Computed values

Formula; Space group; System; measured; Theory; Remark; Result
Cs2PdSe8; I41/acd; -; -; HSE06+D3; -; E_f -0.57 eV per atom
ZnCu2GeSe4; #82; on the r2SCAN structure; band gap = 1.38 eV (powder, diffuse reflectance); DD-r²SCANH with spin-orbit coupling; -; calculated min. direct gap 0.77 eV
Ag5IO6; #167; -; a = 5.937, c = 32.147 Å (diffraction); r²SCAN0; -; "cell length a 5.903 angstrom; c-axis length 32.234 angstrom"
SnGa4Se7; #7; -; volume = 26.25 Å³/atom (293 K, diffraction); PBE0; -; atomic volume 27.4 Å3/atom
Lu5Si3; #193; -; a = 8.21, c = 6.14 Å (Mn5Si3 type); OFR2; -; "cell length a 8.146 angstrom; c-axis length 6.091 angstrom"
NaClO3; P213; -; electronic permittivity = 2.26 (square of refractive index, labelled sodium D line); r²SCANh; -; electronic dielectric constant 2.28
orthorhombic GaLiS2; -; on the r2SCAN structure; band gap = 4.15 eV (orthorhombic Pna21, single crystal, optical absorption); B3LYP; -; calculated min. direct gap 4.54 eV
pyrite-type SiP2; Pa-3; -; -; LDA; -; E_f -0.22 eV per atom
W2BiEuO9; #62; -; -; B3LYP; -; magnetization M 0.46 μB/atom
hexagonal VSi2; -; -; -; HSE06+D3; -; magnetization M 0.13 μB/atom
In3CuK2Se6; #15; -; volume = 28.88 Å³/atom (293 K, diffraction); r²SCANh; -; atomic volume 29.4 Å3/atom
WNiO4; #13; -; a = 4.599, c = 4.907 Å (monoclinic wolframite, diffraction, on the paper's own axes); PBE; -; "cell length a 4.616 angstrom; lattice parameter b 5.713 angstrom; c-axis length 4.955 angstrom; β 90.06 degrees"
triclinic RuP4; -; -; -; BLYP; -; E_f -0.36 eV per atom
Hg3Cs2S4; #72; on the r2SCAN+rVV10 structure; band gap = 2.81 eV (direct); PBE0; -; calculated band gap E_g 3.58 eV
perovskite MnEuO3; -; -; bulk modulus = 170 GPa (orthorhombic perovskite, 300 K, synchrotron powder XRD in diamond anvil cell); HSE06+D3, Reuss's bound, as under hydrostatic pressure; -; B_0 165 GPa
rhodochrosite (MnCO3); #167; -; bulk modulus = 108 GPa (compression equation of state); revPBE; -; B_0 85 GPa
cubic BAs; -; -; -; revPBE+D3; -; E_f -0.06 eV per atom
B2 CoTi; #221; -; -; PBE; -; atomic volume 13.3 Å3/atom
CaWO4; I41/a; on the r2SCAN structure; -; r²SCAN with independent particles and G0W0's gap, where absorption reaches 1 per μm; -; calculated optical band gap 6.73 eV
AlB2-type HfB2; P6/mmm; -; formation enthalpy = -80 kcal/mol (298 K); PET-MAD (a learned potential that was trained on r²SCAN), at its own relaxed structure and not DFT's; -; E_f -1.08 eV per atom
covellite CuS; P63/mmc; -; volume = 16.82 Å³/atom (55 K, diffraction); LDA; -; atomic volume 15.8 Å3/atom
NdB6; #221; -; formation enthalpy = -327 kJ/mol (at 298 K); AM05; -; E_f -0.47 eV per atom
Mn2BiO5; #55; -; bulk modulus = 138 GPa (synchrotron powder XRD in diamond anvil cell); PBE+U, Reuss's bound, as under hydrostatic pressure; -; B_0 115 GPa
SbTeI; #12; -; a = 13.698, b = 4.229, c = 9.191 Å (monoclinic, single crystal, single-crystal XRD, on the paper's own axes); r²SCAN0; -; "cell length a 14.276 angstrom; lattice parameter b 4.271 angstrom; c-axis length 9.588 angstrom; β 130.06 degrees"
PbAlO(BO3); Pnma; -; -; PBE0; -; E_f -2.40 eV per atom
HgCs2Cl4; #62; -; -; r²SCAN+rVV10, corrected for spin-orbit coupling; -; calculated min. direct gap 3.33 eV
BiCuOSe; P4/nmm; on the r2SCAN structure; band gap = 0.8 eV (tetragonal ZrCuSiAs type, powder, 300 K, UV-Vis diffuse reflectance); DD-RSH-CAM; without spin–orbit coupling, which may invert its bands; calculated band gap E_g 1.26 eV
monoclinic VLaO4; -; -; highest zone-centre phonon = 882 cm⁻¹ (single crystal, polarized Raman); revPBE; without LO-TO splitting; highest optical phonon frequency at Γ 852 1/cm
cubic Li2S; -; -; -; optB86b-vdW; -; calculated band gap E_g 3.39 eV
rutile-type MnF2; -; -; shear modulus = 31.65 GPa (rutile, 300 K, Hill average of single-crystal constants, pulse ultrasonic), Poisson's ratio = 0.346 (rutile, 298 K, Hill average from single-crystal elastic constants, ultrasonic pulse), C11 = 100.2 GPa (rutile, single crystal, resonance frequency), C12 = 81.6 GPa (rutile, single crystal, ultrasonic light diffraction), C13 = 70.9 GPa (rutile, single crystal, ultrasonic light diffraction); r²SCAN+U; -; "shear modulus (isotropic average) 29.7 GPa; aggregate Young's modulus 80.5 GPa; ν (polycrystalline) 0.357; elastic stiffness c11 106 GPa; elastic stiffness c12 86.2 GPa; elastic stiffness c13 76.2 GPa"
C16 NiZr2; -; -; volume = 18.32 Å³/atom (diffraction); PBEsol, at 300 K with vibrations, on the crystal relaxed again in that; -; atomic volume 17.9 Å3/atom
Co3Al2Si3O12; Ia-3d; -; volume = 9.41 Å³/atom (diffraction); rVV10; -; atomic volume 9.7 Å3/atom